DFT results

Compound  Space group  Case  Functional  Remark  Result  lab value
Co2C  Pnnm  +0.8% uniaxial strain along [001]  LDA  -  density of states within about 0.2 eV of the Fermi level 0.944 states/eV per atom  -
ScRhCoSi2  I-4m2  -  r2SCAN  -  volume 14.5 Å³ per atom  -
Co5Pd3  R3m  -  OFR2  -  density of states within about 0.2 eV of the Fermi level 1.015 states/eV per atom; spin polarisation near the Fermi level -67.06 %; largest spin moment on one atom 2.002 μB  -
C10H24Cu2N4O8  P-1  at 4 GPa  LDA  not the ground state  magnetic moment 0.00 μB per atom  -
Cu2ZnHfS4  P-42m  -  PBEsol  doubtful  hole mass (harmonic mean over directions) 1.136 m_e  -
Pt2CuZn  I4/mmm  -  HSE06  -  density of states within about 0.2 eV of the Fermi level 0.250 states/eV per atom; mean Fermi velocity 11.24 10⁵ m/s  -
Ca2TiSnPN3  Pm  -  r2SCAN  -  mean distance from the Ti site to its 3 nearest neighbours 2.044 Å  -
Zn2LaBiO6  R-3  -  MACE-MPA-0+D3(BJ) (machine-learned potential)  -  lowest optical phonon at the zone centre (negative if imaginary) 63.85 cm⁻¹  -
C10H9BrClNO2  P21  at 4 GPa  HSE06+D3  -  volume 9.1 Å³ per atom  C10H9BrClNO2 (P21) at ambient pressure: volume 10.69 Å³/atom (110 K, diffraction)
CuH2OCl  Pmma  -  HSE06  doubtful: it relaxed to a cell whose proportions differ from the given one's by over 8%  volume 12.0 Å³ per atom  -
GaBN2  P-6m2  at 1 GPa  PBEsol+D3+SOC  -  theoretical smallest direct gap 1.946 eV  -
TaNbS5  P4/nmm  -  r2SCAN  doubtful: it relaxed to a cell whose proportions differ from the given one's by over 8%  formation energy -0.81 eV per atom  -
α-nitrogen (N)  -  -2.4% uniaxial strain along [110]  TASK  -  electron effective mass 2.24 electron masses  -
Ba3N  Cmme  -  r2SCAN+D3(BJ)  -  volume 41.2 Å³ per atom  -
MgCu4Sn-type MgYNi4  -  -  PBEsol+DMFT  -  largest lasting moment of a d shell in the paramagnet 0.105 μB; largest instantaneous moment of a d shell 0.993 μB; mass enhancement of the quasiparticles 1.532  -
Hf2TaGe6  C222  -  PBEsol  -  formation energy -0.47 eV per atom  -